In3Al3SbP2As3 in P31m was studied in PBEsol (remark: doubtful), where its static dielectric constant equals 14.

K3SbS4 in I-43m was studied in r²SCAN, where its static dielectric constant equals 8.

triclinic hafnium zirconium titanium oxide HfZrTi2O8 in P1 was studied in PBE, where its static dielectric constant equals 26.

Within PW91, Sr2OsH6 in Fm-3m is found to have a static dielectric constant of 11.

monoclinic GaBAl2N2P2 in Pm was studied in PBEsol (remark: doubtful), where its static dielectric constant equals 14.

Within PBEsol, cubic lithium gallium carbide LiGaC in F-43m (remark: doubtful) is found to have a static dielectric constant of 15.

tetragonal potassium bifluoride was studied in PBEsol, where its static dielectric constant equals 6.

Within PBEsol, cubic NaSr2O6Cl in Fm-3m (remark: doubtful) is found to have a static dielectric constant of 12.

Within PBEsol, vacancy-ordered double perovskite rubidium hexachloroplatinate is found to have a static dielectric constant of 6.

Within PBE, orthorhombic Sn2SiGeO8 in Immm (remark: doubtful) is found to have a static dielectric constant of 14.

Within PBE, orthorhombic KRbMg4As2S2 in C222 (remark: doubtful) is found to have a static dielectric constant of 10.

Within PBE, rock salt silver bromide is found to have a static dielectric constant of 17. Experiment gives it a static permittivity of 12.5 (295 K).

Within r2SCAN+D3(BJ)-ATM, Zn4SnSiO8 in F-43m is found to have a static dielectric constant of 14.

Within PBE, monoclinic ZrTiO4 (zirconium titanate) in P2/c is found to have a static dielectric constant of 30. Measurements on ZrTiO4 (ordered (low-temperature form)) find a static permittivity of 38.3 (ceramic, at 8.7 GHz, 94% dense, slow cooled, cation-ordered).

Within LDA, magnesium metasilicate ilmenite is found to have a static dielectric constant of 9. Experimentally, MgSiO3 (enstatite, Pbca) has a static permittivity of 8.23.

Within PBEsol, trigonal Zn2PI in P3m1 (remark: doubtful) is found to have a static dielectric constant of 11.